First-principles data

Ag1 As1 S4 Tl2 in C2/c by r2SCAN+rVV10 -> net spin moment 0.00 μB per atom
N4 Zr3 in I4/mmm by PBE -> net spin moment 0.00 μB per atom
Sb3 Ti5 Zn1 in P6$_{3}$/mcm by PBE -> net spin moment 0.00 μB per atom
Ag1 In1 Li2 in F$\bar{4}$3m by r²SCAN -> net spin moment 0.00 μB per atom
Cu4 Te4 Ti1 in Amm2 by r²SCAN -> net spin moment 0.04 μB per atom
Ga1 Li1 S2 in I$\bar{4}$2d by vdW-DF3-opt2 -> net spin moment 0.00 μB per atom
K3MnSbCO3 in P21 by r²SCAN -> net spin moment 0.00 μB per atom
Cs2 F6 K1 Sr1 in Fm$\bar{3}$m by r²SCAN -> net spin moment 0.10 μB per atom
As2 Mn5 Se2 in Cccm by r²SCAN -> net spin moment 0.00 μB per atom
La1 O2 Rb1 in R$\bar{3}$m by r2SCAN+rVV10 -> net spin moment 0.00 μB per atom
Cs4CaCdSe4 in Pban by r2SCAN+rVV10 -> net spin moment 0.00 μB per atom
ZnMo6S8 in P-1 by r²SCAN -> net spin moment 0.00 μB per atom
ordered CaMg$_{0.5}$Zn$_{1.5}$ in P4$_{1}$32 by r²SCAN -> net spin moment 0.00 μB per atom
Al1 Ru2 Sc6 in Immm by r²SCAN -> net spin moment 0.00 μB per atom
Sn1 Te1 Zr1 in P4/nmm by r2SCAN+rVV10 -> net spin moment 0.00 μB per atom
Ta3CN in Cmcm by r2SCAN+rVV10 -> net spin moment 0.00 μB per atom
K1 Se6 Th2 in Immm by HSE06 -> net spin moment 0.00 μB per atom
KCu3S2 in P-3m1 by r²SCAN -> net spin moment 0.00 μB per atom
Mn3 Rb2 Se4 in Ibam by PBE -> net spin moment 0.00 μB per atom
Co2 O8 Sr1 V2 in I4$_{1}$cd by r2SCAN+U -> net spin moment 0.00 μB per atom
SrFe2As2 in I4/mmm by PBE -> net spin moment 0.00 μB per atom
O7 P2 V1 in P2$_{1}$ by PBE -> net spin moment 0.10 μB per atom
Al1 B1 Be1 S4 in Pnma by r2SCANh -> net spin moment 0.00 μB per atom
PbF4 in I41/a by PBE -> net spin moment 0.00 μB per atom
B4 V5 Zn1 in P4/m by PBE -> net spin moment 0.00 μB per atom
Al1 Cs3 F6 in R$\bar{3}$ by r²SCAN -> net spin moment 0.00 μB per atom
Ce1 Ge1 Ru1 in P4/nmm by r²SCAN -> net spin moment 0.40 μB per atom
monoclinic double perovskite Lu$_{2}$NiMnO$_{6}$ by r2SCAN+U -> net spin moment 0.50 μB per atom; vs lab value: saturation moment per atom 0.52 μB (2.5 K, magnetometry)
K2PdBr3F3 in P3m1 by r2SCAN+rVV10 -> net spin moment 0.00 μB per atom
Th6AlGe2 in I4/mcm by r²SCAN -> net spin moment 0.00 μB per atom
Br1 N1 U1 in P6$_{3}$/mmc by r2SCAN+rVV10 -> net spin moment 0.00 μB per atom
Ba1 S2 in C2/c by r²SCAN -> net spin moment 0.00 μB per atom